HSEsol run on orthorhombic BaHgS2 (Pmc21, #26) finished: lattice constant a = 4.192 Å, lattice constant b = 14.268 Å, lattice constant c = 7.294 Å; vs observed: a = 4.217, b = 14.409, c = 7.335 Å (296 K, diffraction, on the paper's own axes)
r²SCAN run on α-MgH2 (P42/mnm) finished: theoretical band gap = 4.4 eV
RPBE run on cubic ZnCr2Se4 (Fd-3m, #227) finished: volume = 22 Å³/atom
PBE+U run on cubic Na2MoO4 (Fd-3m, #227) finished: energy of formation = -2.1 eV/atom; vs observed: formation enthalpy = -1466 kJ/mol (298 K)
r2SCANh run on monoclinic NaH3Se2O6 (P21/c, #14) finished: theoretical least direct gap = 5.81 eV; vs observed: optical gap = 4.95 eV (α, single crystal, 293 K, optical absorption edge)
RPBE run on AlB2-type UB2 finished: lattice constant a = 3.105 Å, lattice constant c = 4.032 Å; vs observed: a = 3.14, c = 3.99 Å (hexagonal)
revPBE run on Co3Al2Si3O12 (Ia-3d) finished: elastic constant C33 = 228 GPa, elastic constant C44 = 69.1 GPa, elastic constant C66 = 69.1 GPa
vdW-DF3-opt2 run on CdCl2 (R-3m) finished: lattice constant a = 3.841 Å, lattice constant c = 17.369 Å; vs observed: a = 3.846 Å (CdCl2 type)
revPBE run on gamma-CuBr (F-43m) (remark: without LO-TO splitting) finished: top optical phonon = 102 cm-1; vs observed: highest zone-centre phonon = 138 cm⁻¹ (single crystal, 80 K, Raman)
vdW-DF3-opt2, Reuss's bound, as under hydrostatic pressure run on hexagonal La2O3 (P-3m1, #164) finished: bulk modulus = 115 GPa; vs observed: bulk modulus = 113 GPa (powder, high-pressure equation of state)
MS2 run on hexagonal Ti3AlC2 (P63/mmc, #194) (remark: the same as without the splitting, since it is a metal in MS2) finished: highest phonon at Γ with LO-TO splitting = 677 cm⁻¹
r2SCAN0 run on orthorhombic CsTbCdSe3 (Cmcm, #63), based on the r²SCAN-rVV10 crystal structure (remark: 4f levels left out) finished: theoretical band gap = 4.0 eV; vs observed: band gap = 2.6 eV (single crystal, (001) face)
PBE0 run on orthorhombic Cs2CdSn3Se8 (P212121, #19) finished: energy of formation = -0.8 eV/atom
r2SCAN+D3 run on hcp Gd (P63/mmc, #194) finished: spin moment of Gd = 7.58 μB; vs observed: ordered moment = 6.44 μB (single crystal, for Gd, local 4f moment by spin density integration, below saturation at unstated measurement temperature, excludes conduction electron polarization, polarized neutron diffraction)
r2SCANh run on orthorhombic Ba3ThSe7 (Imm2, #44) finished: theoretical least direct gap = 1.88 eV
r²SCAN run on Magnéli phase V4O7 finished: net moment = 0.5 μB/atom
r2SCAN0 run on monoclinic LiN3 (C2/m, #12) finished: elastic constant C33 = 155 GPa, elastic constant C44 = 4.3 GPa, elastic constant C66 = 22.1 GPa
rVV10, Reuss's bound, as under hydrostatic pressure run on strontianite (SrCO3) (Pnma, #62) finished: bulk modulus = 62 GPa; vs observed: bulk modulus = 58 GPa (strontianite, isothermal, pressure derivative assumed 4, DAC compression)
r²SCAN run on trigonal Cs3Bi2I6Cl3 (P-3m1, #164) finished: energy of formation = -1.3 eV/atom
HSE06 run on K2SiO3 (P21/c) (remark: it relaxed far from the starting structure) finished: theoretical least direct gap = 5.40 eV
rev-vdW-DF2 run on orthorhombic TlHgCl3 (Pnma, #62) finished: theoretical least direct gap = 2.43 eV; vs observed: band gap = 2.74 eV (single crystal, 292 K, optical absorption edge)
r²SCAN run on cubic Laves phase SmRh2 finished: volume = 18 Å³/atom; vs observed: volume = 17.61 Å³/atom (diffraction)
BLYP run on B1 YbAs finished: spin moment of Yb = 0.00 μB; vs observed: ordered moment = 0.85 μB (for Yb)
BLYP run on B20 CoSi (P213) finished: spin moment of Co = 0.00 μB
PBEsol, at 300 K with vibrations, on the crystal relaxed again in that run on B3 AlSb finished: volume = 29 Å³/atom; vs observed: volume = 28.86 Å³/atom (diffraction)
rev-vdW-DF2 run on beta-PbF2 (remark: without LO-TO splitting) finished: top optical phonon = 247 cm-1; vs observed: highest zone-centre phonon = 257 cm⁻¹ (300 K, Raman scattering)
OFR2 run on galena (PbS) finished: lattice constant a = 5.912 Å; vs observed: a = 5.93 Å (single crystal, 300 K)
revPBE run on 2H-MoSe2 (P63/mmc, #194) (remark: it relaxed far from the starting structure) finished: volume = 31 Å³/atom
HSE06 run on rhombohedral TlBiS2 (R-3m, #166) finished: theoretical band gap = 1.0 eV; vs observed: band gap = 0.4 eV
HSE06 run on ZnTe (F-43m) finished: energy of formation = -0.6 eV/atom; vs observed: formation enthalpy = -28.1 kcal/mol (298 K)
LAK run on monoclinic Li3NiCoMnO6 (C2, #5) (remark: without LO-TO splitting) finished: top optical phonon = 604 cm-1
BEEF-vdW run on antifluorite Li2Te (Fm-3m) finished: energy of formation = -1.0 eV/atom; vs observed: formation enthalpy = -1.23 eV/atom (298 K)